Simulation summary

## Rb2Au2I3Cl3 (P1, no. 1)
PBEsol+D3(BJ) results
remark: doubtful: it includes the strain energy of another functional's geometry
formation energy: -1.02 eV per atom

## L12 FeNi3 (Pm-3m, no. 221)
SevenNet-0 (machine-learned potential) results
formation energy: -0.04 eV per atom

## KRbAu2 (Fm-3m)
DFT (PBE) results
formation energy: -0.28 eV per atom

## Bi8Te5Se (P2/m, no. 10)
PET-OMAD-S+D3(BJ) (machine-learned potential) results
formation energy: -0.19 eV per atom

## Bi5SbSeTe8 (Cm, no. 8)
PBE+D3(BJ) results
formation energy: -0.23 eV per atom

## Pb4SnS2Se3 (R-3m, no. 166)
DFT (PBE) results
formation energy: -0.53 eV per atom

## BaSr4Al9 (R-3m)
PET-MAD-S 1.6 (machine-learned potential) results
formation energy: -0.31 eV per atom

## Ti2FeCo2Ga (Cmcm, no. 63)
DFT (PBEsol) results
remark: doubtful: it includes the strain energy of another functional's geometry
formation energy: -0.39 eV per atom

## MoSeTe (R3m, no. 160), 2D slab, 1-layer-thick film
optB88-vdW results
remark: doubtful: it includes the strain energy of another functional's geometry
formation energy: -0.34 eV per atom

## LiMg2Mn3O8 (R3m, no. 160)
DFT (PBE) results
remark: doubtful: it includes the strain energy of another functional's geometry
formation energy: -2.14 eV per atom

## marcasite-type CuSe2
PBE+D3(BJ) results
remark: doubtful: it includes the strain energy of another functional's geometry
formation energy: -0.09 eV per atom
experiment: formation enthalpy = -43.1 kJ/mol (at 298 K, by calorimetry)

## AlInGa4As6 (C222, no. 21)
rSCAN results
remark: doubtful: it includes the strain energy of another functional's geometry
formation energy: -0.46 eV per atom

## BaSrZrTiO6 (F-43m)
MACE-MPA-0+D3(BJ) (machine-learned potential) results
formation energy: -3.40 eV per atom

## Al4P3As (Cm)
MS2 results
remark: doubtful: it includes the strain energy of another functional's geometry
formation energy: -0.72 eV per atom

## 3R-TaS2
DFT-LDA results
remark: doubtful: it includes the strain energy of another functional's geometry
formation energy: -1.22 eV per atom
experiment: TaS2 (phase not stated): formation enthalpy = -354 kJ/mol, or -1.223 eV/atom (298.15 K)

## InAlO3 (C2/m)
DFT (PBE) results
remark: doubtful: it includes the strain energy of another functional's geometry
formation energy: -2.22 eV per atom